ZnGeSe in P3m1, no. 156, on the lattice of HgGeSe; mBEEF; density of electronic states g(E) within roughly 0.2 eV on either side of the Fermi level 0.194 states/eV per atom; ⟨v<sub>F</sub>⟩ 4.528 10⁵ m/s
La<sub>2</sub>CuIrAs<sub>2</sub>O<sub>2</sub> in P-4m2, no. 115, -4.5% biaxial strain in the (001) plane; TM; density of electronic states g(E) within roughly 0.2 eV on either side of the Fermi level 0.515 states/eV per atom
AuVS2 in R-3m, at 15 GPa; r2SCAN; density of electronic states g(E) within roughly 0.2 eV on either side of the Fermi level 0.384 states/eV per atom; ⟨v<sub>F</sub>⟩ 4.136 10⁵ m/s
Ba2Zn7Ge in P-4m2; vdW-DF-C09; density of electronic states g(E) within roughly 0.2 eV on either side of the Fermi level 0.661 states/eV per atom
Ca2MgAg4Zn3 in P-4m2; HSE06; density of electronic states g(E) within roughly 0.2 eV on either side of the Fermi level 0.348 states/eV per atom
B11 TiAu in P4/nmm, no. 129, +1.6% uniaxial strain along [001]; HSE06; density of electronic states g(E) within roughly 0.2 eV on either side of the Fermi level 0.380 states/eV per atom; ⟨v<sub>F</sub>⟩ 5.946 10⁵ m/s
HfSn<sub>2</sub> in Cmcm, no. 63, +4.5% shear strain between [001] and [010]; MS2; density of electronic states g(E) within roughly 0.2 eV on either side of the Fermi level 0.360 states/eV per atom; total energy per atom referenced to zero strain 7.110 meV per atom; shear stress 2.252 GPa
ZrPdSi in P6<sub>3</sub>mc, no. 186; SCAN; density of electronic states g(E) within roughly 0.2 eV on either side of the Fermi level 0.248 states/eV per atom
CoNiFe6 in Cmmm, +6.75% shear strain between [010] and [100]; r2SCAN; density of electronic states g(E) within roughly 0.2 eV on either side of the Fermi level 0.579 states/eV per atom; degree of spin polarisation around E<sub>F</sub> -55.83 %; largest atomic spin magnetic moment 2.861 μB; total energy per atom referenced to zero strain 20.41 meV per atom; shear stress 8.632 GPa
CuZr<sub>2</sub>Sb<sub>3</sub> in P-4m2, no. 115, -1% biaxial strain in the (001) plane; LDA; density of electronic states g(E) within roughly 0.2 eV on either side of the Fermi level 0.560 states/eV per atom; total energy per atom referenced to zero strain 2.590 meV per atom; mean in-plane normal stress in the tension-positive convention -1.907 GPa
TaIr2In in P4/mmm, on the lattice of TaCo2In; HSE06; density of electronic states g(E) within roughly 0.2 eV on either side of the Fermi level 0.628 states/eV per atom; ⟨v<sub>F</sub>⟩ 5.608 10⁵ m/s
Y<sub>2</sub>Pd<sub>3</sub>ZnSi<sub>4</sub> in P-4m2, no. 115, +1% biaxial strain in the (001) plane; OFR2; density of electronic states g(E) within roughly 0.2 eV on either side of the Fermi level 0.293 states/eV per atom; total energy per atom referenced to zero strain 0.892 meV per atom; mean in-plane normal stress in the tension-positive convention 0.956 GPa
AuAg<sub>6</sub> in R-3m, no. 166, at 7.5 GPa; r2SCAN+D3(BJ); density of electronic states g(E) within roughly 0.2 eV on either side of the Fermi level 0.259 states/eV per atom
CaAl<sub>2</sub>Sb<sub>2</sub> in R-3m, no. 166; LDA; density of electronic states g(E) within roughly 0.2 eV on either side of the Fermi level 0.050 states/eV per atom
Y<sub>2</sub>Al<sub>3</sub>Si<sub>2</sub> in C2/m, no. 12; PBEsol; density of electronic states g(E) within roughly 0.2 eV on either side of the Fermi level 0.297 states/eV per atom; Hill-averaged shear modulus G<sub>H</sub> 70.56 GPa; Young's modulus (Voigt–Reuss–Hill average) 168.8 GPa; Voigt-Reuss-Hill Poisson ratio ν<sub>VRH</sub> 0.196; polycrystalline longitudinal elastic wave velocity v<sub>l</sub> 6.828 km/s; polycrystalline shear wave velocity 4.198 km/s
double perovskite Ba2FeMoO6 in Fm-3m, #225, (110) biaxial strain, ε = -1.6%; PBEsol; density of electronic states g(E) within roughly 0.2 eV on either side of the Fermi level 0.181 states/eV per atom; degree of spin polarisation around E<sub>F</sub> -99.80 %; largest atomic spin magnetic moment 3.683 μB; total energy per atom referenced to zero strain 6.726 meV per atom; mean in-plane normal stress in the tension-positive convention -5.089 GPa [lab value: unstrained Ba2FeMoO6 (Fm-3m): ordered moment 4.1 μB (for Fe, 10 K, neutron powder diffraction)]
Cs<sub>2</sub>CrBr<sub>6</sub> in Fm-3m, no. 225, +3% uniaxial strain along [110]; r2SCAN; density of electronic states g(E) within roughly 0.2 eV on either side of the Fermi level 1.594 states/eV per atom; degree of spin polarisation around E<sub>F</sub> 50.22 %; largest atomic spin magnetic moment 2.899 μB; total energy per atom referenced to zero strain 0.686 meV per atom; longitudinal stress in uniaxial tension (+) or compression (−) 0.281 GPa
RuIrCo in P3m1, no. 156; PBEsol+SOC; density of electronic states g(E) within roughly 0.2 eV on either side of the Fermi level 1.043 states/eV per atom; largest atomic spin magnetic moment 1.518 μB; maximum absolute site-resolved orbital moment m<sub>orb</sub> 0.090 μB
V<sub>5</sub>W<sub>2</sub>Cr in I4/mmm, no. 139, at 12 GPa; WC; density of electronic states g(E) within roughly 0.2 eV on either side of the Fermi level 1.054 states/eV per atom
NiCu<sub>2</sub>Al<sub>3</sub> in P4/mmm, no. 123, on the lattice of AuCu2Al3; r2SCAN; density of electronic states g(E) within roughly 0.2 eV on either side of the Fermi level 0.283 states/eV per atom
Ba<sub>2</sub>N in R-3m, no. 166; LDA; density of electronic states g(E) within roughly 0.2 eV on either side of the Fermi level 0.676 states/eV per atom; ⟨v<sub>F</sub>⟩ 2.771 10⁵ m/s
Mg<sub>6</sub>Rh<sub>2</sub>Pt in P-3m1, no. 164, +2% biaxial strain in the (0001) plane, other dimensions held; r2SCAN; density of electronic states g(E) within roughly 0.2 eV on either side of the Fermi level 0.279 states/eV per atom; total energy per atom referenced to zero strain 8.794 meV per atom; mean in-plane normal stress in the tension-positive convention 4.128 GPa
La2PAs in P4/mmm; PBEsol; density of electronic states g(E) within roughly 0.2 eV on either side of the Fermi level 0.110 states/eV per atom; Hill-averaged shear modulus G<sub>H</sub> 44.38 GPa; Young's modulus (Voigt–Reuss–Hill average) 111.1 GPa; stiffness matrix element C11 130.6 GPa; stiffness matrix element C12 68.95 GPa; stiffness matrix element C13 24.31 GPa
Ti4CoCu in P4/mmm; SCAN+rVV10; density of electronic states g(E) within roughly 0.2 eV on either side of the Fermi level 0.585 states/eV per atom; degree of spin polarisation around E<sub>F</sub> -0.64 %; largest atomic spin magnetic moment 1.137 μB
La<sub>2</sub>Cu<sub>3</sub>ZnSn<sub>4</sub> in P-4m2, no. 115, +1.5% biaxial strain in the (001) plane, other dimensions held; PBEsol; density of electronic states g(E) within roughly 0.2 eV on either side of the Fermi level 0.284 states/eV per atom; total energy per atom referenced to zero strain 4.917 meV per atom; mean in-plane normal stress in the tension-positive convention 2.544 GPa
V<sub>6</sub>IrCo in I4/mmm, no. 139; PBEsol; density of electronic states g(E) within roughly 0.2 eV on either side of the Fermi level 1.052 states/eV per atom; degree of spin polarisation around E<sub>F</sub> 16.46 %; largest atomic spin magnetic moment 0.713 μB
Ta2W3Mo2 in R-3m; HSEsol+SOC; density of electronic states g(E) within roughly 0.2 eV on either side of the Fermi level 0.293 states/eV per atom
CdHg<sub>4</sub>Se<sub>2</sub>Te<sub>3</sub> in C2/m, no. 12; v2-sregTM; density of electronic states g(E) within roughly 0.2 eV on either side of the Fermi level 0.455 states/eV per atom
W<sub>2</sub>B<sub>3</sub> in Imm2, no. 44, +0.5% biaxial strain in the (100) plane; r2SCAN; density of electronic states g(E) within roughly 0.2 eV on either side of the Fermi level 0.253 states/eV per atom; total energy per atom referenced to zero strain 1.019 meV per atom; mean in-plane normal stress in the tension-positive convention 3.454 GPa
LaIr<sub>2</sub>AsSi in I4mm, no. 107; AM05; density of electronic states g(E) within roughly 0.2 eV on either side of the Fermi level 0.366 states/eV per atom
SnCd4Se4Te in R3m, +1.6% biaxial strain in the (0001) plane; r2SCAN; density of electronic states g(E) within roughly 0.2 eV on either side of the Fermi level 0.125 states/eV per atom; total energy per atom referenced to zero strain 3.511 meV per atom; mean in-plane normal stress in the tension-positive convention 1.545 GPa
Au5Zn in P-62m; OFR2; density of electronic states g(E) within roughly 0.2 eV on either side of the Fermi level 0.276 states/eV per atom